Q: What does PET-OMAD-S (machine-learned potential) give for CsAuO (cesium gold oxide) (I4/mmm, No. 139)?
A: The volume is 25.9 Å³/atom.
In experiments on CsAuO (I4/mmm), the volume is 26.54 Å³/atom (diffraction).